With r²SCAN, we obtain for ordered CdSe0.75Te0.25 (R3m, no. 160) a volume per atom of 30.4 A^3/atom.
Experiment gives C3 Lu2 N6 (R-3c) a volume of 15.13 Å³/atom (293 K, diffraction). Calculations on C3 Lu2 N6 (R-3c, no. 167) with PBEsol yield a volume per atom of 15.1 A^3/atom.
With OFR2, we obtain for ordered In0.2Al0.8P (R3m, no. 160) (at 4.5 GPa) a volume per atom of 20.3 A^3/atom.
With PBEsol, we obtain for Y6ZnAg (I4/mmm) a volume per atom of 26.9 A^3/atom.
Calculations on Sn1 Te4 Ti1 (P3m1, no. 156) with HSE06+D3(BJ) yield a volume per atom of 27.7 A^3/atom.
With r²SCAN, we obtain for Ir1 Rh1 Ti4 (P4/mmm, no. 123) a volume per atom of 15.2 A^3/atom.
Calculations on Mo3 N5 Nb2 (P-6m2, no. 187) with PET-MAD-S 1.6 (machine-learned potential) yield a volume per atom of 10.4 A^3/atom.
With vdW-DF2, we obtain for Ba1 Ca1 O6 Ra1 W1 (F-43m, no. 216) a volume per atom of 16.2 A^3/atom.
With PBEsol, we obtain for Ba2 F2 O1 Se2 V2 (I4/mmm, no. 139) (-1.5% uniaxial strain along [100]) (remark: not the ground state; doubtful) a volume per atom of 17.8 A^3/atom.
With vdW-DF-cx, we obtain for Ca2 La1 Ni1 Sr1 (P4/mmm, no. 123) (-1.5% biaxial strain in the (100) plane) a volume per atom of 34.2 A^3/atom.
With PBEsol, we obtain for beta-TiCu3 (-1% uniaxial strain along [100]) a volume per atom of 12.4 A^3/atom.
In the lab, unstrained AgGaTe2 (I-42d) shows a volume of 29.51 Å³/atom (diffraction). Calculations on chalcopyrite AgGaTe2 (+1.5% biaxial strain in the (110) plane) with r²SCAN yield a volume per atom of 31.2 A^3/atom.